## CuMnO2 in C2/m
HSE results
spin contribution to the Mn magnetic moment: 3.32 μ_B
lab value: ordered moment 3.03 μB (for Mn, roughly, at 4 K, by neutron diffraction, on a powder)

## Mn3Al2Si3O12 in Ia-3d
HSE results
spin contribution to the Mn magnetic moment: 4.36 μ_B

## Mn7SiO12 in No. 142
r2SCAN+U results
spin contribution to the Mn magnetic moment: 4.21 μ_B

## manganese phosphorus triselenide (MnPSe3) in No. 148
optB88-vdW results
spin contribution to the Mn magnetic moment: 4.18 μ_B
lab value: ordered moment 4.666 μB (layered rhombohedral, powder, for Mn, 15 K, neutron magnetic PDF)

## hexagonal yttrium manganite in No. 185
PBE0 results
spin contribution to the Mn magnetic moment: 3.24 μ_B
lab value: ordered moment 3.5 μB (hexagonal YMnO3 type, for Mn, neutron diffraction)

## AlB2-type MnB2 in P6/mmm
revPBE+D3 results
spin contribution to the Mn magnetic moment: 2.13 μ_B
lab value: ordered moment 2.6 μB (for Mn, 77 K)

## perovskite sodium manganese trifluoride
BLYP results
spin contribution to the Mn magnetic moment: 4.16 μ_B

## tetragonal dimanganese antimonide
r2SCAN+D4 results
spin contribution to the Mn magnetic moment: 4.20 μ_B
lab value: ordered moment 3.9 μB (for Mn, site II, neutron diffraction)